brucite MgH2O2 (biaxial ε_∥ = +1%, (0001) plane) was studied in PBE+D3(BJ), where its C33 equals 75.82 GPa, its C44 equals 29.68 GPa, its energy relative to the unstrained structure equals 0.810 meV atom⁻¹, its average in-plane stress (tensile positive) equals 1.986 GPa and its Hill-averaged Poisson ratio equals 0.188. Experiment gives unstrained MgH2O2 (brucite, trigonal, P-3m1) a C33 of 46.3 GPa (single crystal, 300 K, Brillouin scattering) and a C44 of 21.7 GPa (single crystal, 300 K, Brillouin scattering). Hf2RuC [P63/mmc] was studied in DFT-r2SCAN, where its formation enthalpy equals -0.7 eV/atom. Within DFT-PBEsol, Ti2AlN MAX phase (under biaxial strain of +2.4% in the (0001) plane, other dimensions fixed) is found to have a ρ_ab (phonon-limited, 300 K) of 19.63 μΩ-cm, a phonon-limited resistivity along the c axis at 300 K of 26.56 μΩ-cm, a dimensionless electron–phonon coupling λ_el-ph of 0.294 and a conduction-electron mean free path at 300 K of 7.516 nm. Experiment gives unstrained Ti2AlN (P63/mmc) a resistivity of 34.3 μΩ cm (300 K, residual resistivity ratio 2.8) and a resistivity of 25 μΩ cm (ceramic). CdCl2-type cadmium bromide (under uniaxial strain of +1.5% in the [11-20] direction) was studied in DFT (LDA), where its atomic volume equals 27 Å³ per atom. ZnHgTe2 [P-4m2] was studied in Stillinger-Weber (force field), where its formation energy referenced to the F-43m phases of ZnTe and HgTe equals 8.040 meV atom⁻¹. Within PET-MAD-S 1.6+D3(BJ) (machine-learned potential), hexagonal LiO [P63/mmc] is found to have an atomic volume of 8 Å³ per atom. In experiments on it, the volume is 8.47 Å³/atom (diffraction). Within DFT-HSE06, MgCdSe2 [P3m1] (in the unit cell of MgZnSe2) is found to have a calculated energy gap of 2.7 eV. TiMo3 [P4/mmm] was studied in DFT-PBEsol, where its ρ_0λ averaged over transport directions equals 6.199 10⁻¹⁶ Ω m², its basal-plane ρλ equals 6.330 10⁻¹⁶ Ω m², its ρ_0 × λ (∥ c) equals 5.951 10⁻¹⁶ Ω m², its Hill-averaged Poisson ratio equals 0.347, its longitudinal acoustic velocity (polycrystalline average) equals 6.127 km/s and its speed of sound (shear waves, polycrystal) equals 2.962 km/s. InBN2 [P-4m2] (biaxial ε_∥ = +0.5%, (001) plane) was studied in DFT-PBE, where its atomic volume equals 10 Å³ per atom. Within revPBE, CuAu-ordered GaAlN2 [P-4m2] (under biaxial strain of +1% in the (001) plane, other dimensions fixed) is found to have a calculated minimum direct band gap of 2.732 eV. CrW3 [Fm-3m] was studied in PET-OMAD-S (machine-learned potential), where its atomic volume equals 15 Å³ per atom. Within MACE-MPA-0+D3(BJ) (machine-learned potential), B3 beryllium selenide (at 10 GPa) (remark: without LO-TO splitting) is found to have a highest Γ-point phonon frequency of 539 cm-1. In experiments on BeSe (F-43m), the highest zone-centre phonon is 501 cm⁻¹ (film, Raman scattering). Within DFT (LDA), iodargyrite (silver iodide) (at 1 GPa) is found to have a calculated minimum direct band gap of 1.079 eV. Experiment gives AgI (P63mc) at ambient pressure a band gap of 2.8 eV. AlB2N3 [I-4m2] (biaxial ε_∥ = -0.8%, (001) plane) was studied in MACE-MPA-0+D3(BJ) (machine-learned potential), where its atomic volume equals 7 Å³ per atom. Within PET-OMAD-S (machine-learned potential), Al3P2N [P3m1] is found to have an atomic volume of 17 Å³ per atom. rutile-type iridium oxide (at 3 GPa) was studied in DFT-PBEsol, where its DOS within ~0.2 eV of E_F equals 0.460 states/eV per atom, its direction-averaged Drude plasma frequency equals 3.999 eV, its bare in-plane plasma frequency ω_p,ab equals 4.316 eV, its c-axis Drude plasma frequency equals 3.275 eV, its ρ_0λ averaged over transport directions equals 11.73 10⁻¹⁶ Ω m² and its basal-plane ρλ equals 10.49 10⁻¹⁶ Ω m².